r2SCAN meta-GGA gives Ca3La2Sb3O14 [C2/m] a density of 5.44 g cm⁻³, an energy relative to competing phases of 47 meV atom⁻¹, an energy of cohesion of 5.39 eV atom⁻¹ and a N(E_F) of 0.29 per eV per atom. r2SCAN meta-GGA gives Ba3Ge2B6O16 [P-1] a cell volume per atom of 11.9 Å3/atom. In experiments on it, the volume is 11.74 Å³/atom (293 K, diffraction). GGA-PBEsol predicts that MgAg6Sn [P4/mmm] has a shear modulus G of 26 GPa and a Young's modulus of 73 GPa. Eliashberg theory (on r2SCAN's linear response, with PBEsol's spin-orbit correction) gives TaSiAs [P4/nmm] a Sommerfeld constant from r2SCAN with any spin-orbit coupling correction included of 2.24 mJ/(mol K²), an anisotropic Migdal–Eliashberg critical temperature T_c (r²SCAN, SOC-corrected where applicable) of 0.0 K, an electron-phonon coupling constant λ of 0.28, an isotropic Eliashberg T_c (r2SCAN, SOC-corrected where applicable) of 0.0 K, a λ × mean-squared phonon energy from r2SCAN (SOC correction included, if any) of 179 meV² and an α²F-weighted log-average phonon energy from r2SCAN, including any correction for SOC of 19.6 meV. HSE06 hybrid DFT predicts that ordered MgTe0.75Se0.25 [P-4m2] has a calculated smallest direct band-gap energy E_g,dir of 3.06 eV. DFT-LDA predicts that Y4Sb3 [R-3m] has a formation energy of -0.97 eV atom⁻¹. r2SCAN, from the Fermi surface gives Li4YAs2 [R-3m] an average plasma frequency of 3.16 eV. r2SCAN meta-GGA gives the (213) surface of Fe5B3 [I4/mcm] a specific surface energy of 2.59 J/m2. r2SCAN+rVV10 gives CsHgI3 [Pmma] a DOS effective mass of electrons m_de of 0.38 m0, a valence-band DOS effective mass of 6.33 m0, a minimum interband spacing to the next-higher band over near-edge electron states of 0.25 eV, a lightest principal electron mass of 0.28 m0, an effective electron mass m_n* in the direction of largest mass of 0.56 m0 and a magnitude of the exchange splitting of the conduction band edge of 0.00 eV. r2SCAN+rVV10 gives the (112) surface plane of In2BiAs [P-4m2] a specific surface energy of 0.48 J/m2. Boltzmann equation in r2SCAN gives CdAlSbTe [R3m] a proportion of the phonon thermal conductivity due to interband tunnelling at 300 K in r2SCAN of 0.46 %, a ratio of maximum to minimum directional lattice thermal conductivity at 300 K from the Boltzmann transport equation with the r2SCAN functional of 1.39, a lattice contribution to the thermal conductivity along the least conducting axis at 300 K, calculated by solving the BTE with the r²SCAN functional of 7.09 W/(m K), a mean relative phonon linewidth at 300 K (r2SCAN) of 0.9 % and a lattice thermal conductivity (κ_xx + κ_yy + κ_zz)/3 at 300 K (r2SCAN, BTE) of 8.92 W/(m K). r2SCAN meta-GGA gives the (101) surface plane of HgCd2S3 [Cc] a specific surface energy of 0.39 J/m2.